DFT results

MoTi3Si4 (Pmmm) was studied in PBEsol, where its mean atomic volume equals 14.2 Å3/atom.
W4STe7 (P3m1) was studied in rev-vdW-DF2, where its mean atomic volume equals 24.4 Å3/atom.
Within r²SCAN+D3(BJ), B6N5P (Amm2) is found to have a mean atomic volume of 10.0 Å3/atom.
Within r2SCAN, ZrGeSi2O8 (P3m1) is found to have a mean atomic volume of 20.7 Å3/atom.
Sn3GeO8 (Immm) ((100)-plane biaxial strain: +1.5%) was studied in rigid-ion Morse (force field), where its mean atomic volume equals 11.6 Å3/atom.
In the lab, unstrained InN (P63mc) shows a volume of 15.39 Å³/atom (diffraction). Within GFN1-xTB (tight binding), wurtzite indium(III) nitride ([0001] axis strained uniaxially by -1.5%) is found to have a mean atomic volume of 17.3 Å3/atom.
intermetallic PdAgSn2Al2 (P-6m2) was studied in PBE, where its mean atomic volume equals 20.9 Å3/atom.
Within PBE, Cd4ZnSe4Te (R3m) (+1% uniaxial strain along [0001]) is found to have a mean atomic volume of 29.9 Å3/atom.
As measured, GaN (P63mc) has a volume of 11.52 Å³/atom (diffraction). Within PBEsol, wurtzite GaN (P63mc) is found to have a mean atomic volume of 11.4 Å3/atom.
Within LDA, tantalum vanadium chromium carbide (TaVCrC) (P-3m1) (pressurized to 6 GPa) is found to have a mean atomic volume of 11.5 Å3/atom.
Experimentally, unstrained BN (P63/mmc) has a volume of 9.04 Å³/atom (diffraction). Within GFN1-xTB (tight binding), boron nitride (BN) (P6_3/mmc) ((0001)-plane biaxial strain: +1%) is found to have a mean atomic volume of 9.3 Å3/atom.
As measured, unstrained MgO (Fm-3m) has a volume of 9.34 Å³/atom (296 K, diffraction). wurtzite MgO (P63mc) (-2.4% uniaxial strain along [1-100]) was studied in SCAN, where its mean atomic volume equals 11.6 Å3/atom.